{"compound": "PtBi2", "space_group": "#157", "method": "PBE", "density of states within about 0.2 eV of the Fermi level [states/eV per atom]": 0.405}
{"compound": "WMoS4", "space_group": "R3m", "system": "+2.25% biaxial strain in the (0001) plane", "method": "PBE+D3(BJ)", "mean electron mass [m_e]": 0.61}
{"compound": "PbVO3", "space_group": "P4mm", "system": "spins alternating (110) planes", "method": "optB86b-vdW", "remark": "doubtful: it includes the strain energy of another functional's geometry", "energy relative to the ferromagnetic start [meV per V atom]": -17.15}
{"compound": "Al3B5P8", "space_group": "#25", "method": "r2SCAN", "remark": "doubtful: it includes the strain energy of another functional's geometry", "energy of formation [eV/atom]": 0.08}
{"compound": "TiCo", "space_group": "#221", "method": "PBE", "remark": "doubtful: it includes the strain energy of another functional's geometry", "energy relative to the P-6m2 structure [meV/atom]": -377.8}
{"compound": "Fe4Co3Ni", "space_group": "#123", "system": "+1.12% shear, axes [100] and [001]", "method": "MEAM (force field)", "energy relative to the unstrained cell [meV/atom]": 0.660, "shear stress [GPa]": 1.623}
{"compound": "CsPbBrCl2", "space_group": "#123", "system": "+0.75% [001] uniaxial strain", "method": "LDA (VWN)", "theoretical smallest direct gap [eV]": 1.464, "observed": "unstrained CsPbBrCl2 (alloy, Pnma): band gap = 2.88 eV"}
{"compound": "ordered CdS0.5Se0.5", "space_group": "#156", "system": "P = 10 GPa", "method": "PET-OMat-S (machine-learned potential)", "volume [Å³/atom]": 23.3}
{"compound": "AsSi2TaO8", "space_group": "I-4m2", "method": "PBE", "density [g/cm³]": 5.622, "mean distance to the nearest neighbour [Å]": 1.721, "lattice constant a [Å]": 6.591, "lattice constant c [Å]": 5.983, "mean distance from the As site to its 8 nearest neighbours [Å]": 2.247}
{"compound": "TiNbSi4", "space_group": "F222", "system": "+1.5% biaxial strain in the (100) plane", "method": "PBEsol", "lattice constant a [Å]": 4.753, "lattice constant b [Å]": 8.368, "lattice constant c [Å]": 8.713, "density [g/cm³]": 4.851, "mean distance to the nearest neighbour [Å]": 2.561, "shortest distance from Nb to its first shell of neighbours [Å]": 2.606}
{"compound": "wurtzite CdSe", "system": "biaxial ε∥ = -1.6%, (0001) plane", "method": "PW91", "lowest optical phonon at the zone centre (negative if imaginary) [cm⁻¹]": 31.57}
{"compound": "CdSnW2O8", "space_group": "#3", "method": "PBE", "density [g/cm³]": 7.248, "mean distance to the nearest neighbour [Å]": 1.932, "lattice constant a [Å]": 5.159, "lattice constant b [Å]": 6.183, "lattice constant c [Å]": 5.220, "β of the conventional cell [°]": 90.64}
{"compound": "Au5As", "space_group": "#155", "method": "PBE", "density of states at the Fermi level [states/eV per atom]": 0.306}
{"compound": "wurtzite AlAs", "space_group": "#186", "system": "biaxial ε∥ = +2.4%, (10-10) plane", "method": "PBEsol", "energy relative to the unstrained cell [meV/atom]": 11.95, "mean in-plane stress, positive in tension [GPa]": 3.359}
{"compound": "ordered Zr0.25Ti0.75O2", "space_group": "#115", "system": "-3.6% equibiaxial strain in (110), other strain components zero", "method": "GLLB-SC", "mean electron mass [m_e]": 0.82}
{"compound": "L11 PtCu", "space_group": "#166", "method": "LDA", "volume [Å³/atom]": 13.1}